| compound | symmetry | system | method | remark | result | experiment |
|---|---|---|---|---|---|---|
| TaP(110) | I41md | 5.9 Å thick | DFT (PBEsol) | - | mean distance to the nearest neighbour 2.457 Å; distance between the film's outermost nuclei 4.865 Å; shortest distance between two atoms 2.354 Å | - |
| InAlAs2 | P3m1 | (11-20) surface, 4.1 Å film | MS2 | doubtful: it includes the strain energy of another functional's geometry | surface energy 0.53 J/m² | - |
| In | R-3m | - | r2SCAN meta-GGA | - | volume 26.6 Å³ per atom | In (I4/mmm): volume = 25.49 Å³/atom (diffraction) |
| rutile VO2 | P42/mnm | (100) surface, 4.5 Å film | DFT-LDA | - | density of states within about 0.2 eV of the Fermi level 0.964 states/eV per atom | - |
| fcc Cu | - | - | DFT (PBE) | - | volume 12.1 Å³ per atom | volume = 11.50 Å³/atom (diffraction) |
| LuLaO3(001) | P21/m | 13.3 Å thick | r2SCAN meta-GGA | - | ionization potential 4.17 eV | - |
| GaAlIn4PAs5 | Cm | - | SevenNet-l3i5 (machine-learned potential) | - | bulk modulus 55 GPa | - |
| Ga4Se3S | P3m1 | - | rev-vdW-DF2 | - | calculated widest gap near the Fermi level 0.852 eV; calculated gap between filled and empty levels 0.852 eV | - |
| HfSi2N4 | Pm | - | DFT (PBE) | doubtful: it includes the strain energy of another functional's geometry | energy of formation -1.09 eV per atom | - |
| Sb3GaSe4Te2 | Cm | sheet, 2 layers | r2SCAN+D3(BJ) | - | mean distance to the nearest neighbour 2.733 Å; height between the outermost atoms 16.47 Å; mean spacing of the layers 9.715 Å | - |
| β-GaS | - | isolated sheet, number of layers: 4 | PBE+D3(BJ) | - | cleavage energy 0.31 J/m² | - |
| LaIrCd | P-62m | - | r2SCAN meta-GGA | - | density 10.69 g/cm³; mean distance to the nearest neighbour 2.917 Å; lattice constant a 7.587 Å; lattice constant c 4.148 Å; mean distance from La to its 11 nearest neighbours 3.257 Å | - |
| GeCO4 | Cc | - | DFT (PBE) | - | density 3.257 g/cm³; mean distance to the nearest neighbour 1.520 Å; lattice constant a 10.22 Å; lattice constant b 7.658 Å; β of the conventional cell 112.5 ° | - |
| Cu5Au2(100) | C2/m | 4.4 Å thick | PET-OMat-S (machine-learned potential) | - | surface energy 1.25 J/m² | - |
| sinoite (Si2N2O) | - | (110) surface plane, 9.3 Å thick | PBE+D3(BJ) | doubtful: it includes the strain energy of another functional's geometry | surface energy 2.05 J/m² | - |
| TiZrSe3Te | Pm | Al substitutional on Ti (AlTi), 1 in every 4 substituted | SevenNet-0 (machine-learned potential) | doubtful: it includes the strain energy of another functional's geometry | substitution energy 0.97 eV | - |
| Hg4AuPt19P4 | I4/mmm | - | rev-vdW-DF2 | - | density of states within about 0.4 eV of the Fermi level 0.419 states/eV per atom | - |
| ZrGeO4 | P21/c | - | DFT (PBE) | - | volume 10.5 Å³ per atom | ZrGeO4 (I41/a): volume = 10.41 Å³/atom (diffraction) |
| Cu3BaO4 | Cmmm | - | DFT-LDA | - | density of states within about 0.4 eV of the Fermi level 0.357 states/eV per atom | - |
| Cd3ZnSe4 | Cm | - | DFT (PBEsol) | - | lowest optical phonon at the zone centre (negative if imaginary) 34.42 cm⁻¹ | - |
| w-AlN(11-20) | - | 9.3 Å thick | DFT (PBEsol) | - | mean distance to the nearest neighbour 1.850 Å; distance between the film's outermost nuclei 7.802 Å; shortest distance between two atoms 1.797 Å | - |
| AlB2-type CrB2 | P6/mmm | (11-20) surface, 5.9 Å film | r2SCAN meta-GGA | - | net moment 0.14 μB per atom | - |
| Ni4Ti4SiGe3 | P-43m | - | MACE-MPA-0+D3(BJ) (machine-learned potential) | - | shear modulus (Hill average) 72.38 GPa; Young's modulus (Hill average) 187.3 GPa; highest zone-centre vibration of the computed cell 368.6 cm⁻¹; energy of mixing from TiNiSi and TiNiGe in the F-43m structure -1.084 meV/atom; Poisson's ratio (Hill average) 0.294; longitudinal speed of sound in a polycrystal 6.202 km/s | - |
| W3S5Se | Cm | - | PBE+D3(BJ) | - | mean spacing of the layers 6.104 Å | - |
| EuGe2-type CaSi2 | P-3m1 | - | DFT (PBE) | - | energy of formation -0.37 eV per atom | CaSi2 (6-layer polytype, R-3m): formation enthalpy = -113.4 kJ/mol, or -0.3918 eV/atom (powder, 298 K, Knudsen effusion mass spectrometry and microbalance) |
| α-Ta2C | P-3m1 | (10-10) surface, 13.4 Å film | DFT-LDA | doubtful: it includes the strain energy of another functional's geometry | surface energy 4.04 J/m² | - |
| ordered GaTe0.5Se0.5 | R3m | isolated sheet, number of layers: 3 | rev-vdW-DF2 | doubtful | electron affinity 4.18 eV | - |
| Si2CGe(100) | Pmn21 | 6.8 Å thick | DFT (PBE) | doubtful: it includes the strain energy of another functional's geometry | surface energy 1.09 J/m² | - |
| TaNb3C2N2 | Pm | - | SevenNet-0 (machine-learned potential) | - | energy of formation -0.57 eV per atom | - |
| Ge5Si2C3 | R3m | - | r2SCAN meta-GGA | - | calculated band gap 0.00 eV | - |
| Ge2Bi3SbTe8 | Pm | - | rev-vdW-DF2 | - | mean electron mass 0.12 electron masses | - |
| NiCu5 | C2/m | (100) surface, 8.2 Å film | DFT-LDA | - | density of states within about 0.2 eV of the Fermi level 0.445 states/eV per atom | - |